Q: What does PBEsol give for rhombohedral NaBiO<sub>3</sub> (R3c) (initial space group R3c) (remark: doubtful)?
A: The mean electronic dielectric constant ε<sub>∞</sub> is 7.218 and the isotropically averaged refractive index n(λ → ∞) is 2.687.

Task: estimate the PBE result for trigonal BaCd<sub>2</sub>P<sub>2</sub> (P-3m1) (-1.6% isotropic strain within the (0001) plane) (remark: doubtful).
Answer: mean electronic dielectric constant ε<sub>∞</sub> 12.09 and isotropically averaged refractive index n(λ → ∞) 3.477

Q: What does PBEsol give for Cs2SnF6 (Fm-3m)?
A: The mean electronic dielectric constant ε<sub>∞</sub> is 2.131, the isotropically averaged refractive index n(λ → ∞) is 1.460 and the birefringence n<sub>∥</sub> − n<sub>⊥</sub> relative to the optic axis is 0.000.

Task: estimate the PBE result for trigonal BeZnSeTe (P3m1) (+1.5% isotropic strain within the (0001) plane) (remark: doubtful).
Answer: mean electronic dielectric constant ε<sub>∞</sub> 7.291

Q: What does AM05 give for Hf2SnSiO8 (I-4m2)?
A: The mean electronic dielectric constant ε<sub>∞</sub> is 4.258, the isotropically averaged refractive index n(λ → ∞) is 2.063 and the birefringence n<sub>∥</sub> − n<sub>⊥</sub> relative to the optic axis is 0.114.

Q: What does PBE+D3 give for trigonal ordered Mg<sub>0.5</sub>Zn<sub>0.5</sub>O (P3m1) (+1.5% isotropic strain within the (0001) plane)?
A: The mean electronic dielectric constant ε<sub>∞</sub> is 3.766.

Task: estimate the PBEsol result for Ba2ScTaO6 (P4/mmm) (-2.4% biaxial strain in the (001) plane) (remark: doubtful).
Answer: mean electronic dielectric constant ε<sub>∞</sub> 5.116 and isotropically averaged refractive index n(λ → ∞) 2.262

Q: What does PBEsol give for tetragonal ordered Hf<sub>0.75</sub>Zr<sub>0.25</sub>S<sub>2</sub> (P-42m) (remark: doubtful)?
A: The mean electronic dielectric constant ε<sub>∞</sub> is 13.82 and the isotropically averaged refractive index n(λ → ∞) is 3.717.

Task: estimate the PBE+D4 result for cubic AgI (F-43m) (+1.5% isotropic strain within the (001) plane).
Answer: mean electronic dielectric constant ε<sub>∞</sub> 5.069 and isotropically averaged refractive index n(λ → ∞) 2.252
Measurements on unstrained AgI (sphalerite, F-43m) find a refractive index of 2.22 (at 589 nm). Measurements on unstrained AgI (zinc blende, F-43m) find an electronic permittivity of 4.72.

Task: estimate the PBE result for cubic RbPbI<sub>3</sub> (Pm-3m) (remark: doubtful).
Answer: mean electronic dielectric constant ε<sub>∞</sub> 5.262 and isotropically averaged refractive index n(λ → ∞) 2.294
As measured, RbPbI3 (Pnma) has an electronic permittivity of 4.82 (film, refractive index from interference).

Q: What does PBE give for tetragonal BAlP<sub>2</sub> (P-4m2) (remark: doubtful)?
A: The mean electronic dielectric constant ε<sub>∞</sub> is 9.882.

Task: estimate the PBE+D3(BJ) result for vacancy-ordered double perovskite Cs<sub>2</sub>TeCl<sub>6</sub> (under uniaxial strain of -1.5% in the [110] direction).
Answer: mean electronic dielectric constant ε<sub>∞</sub> 3.356 and isotropically averaged refractive index n(λ → ∞) 1.832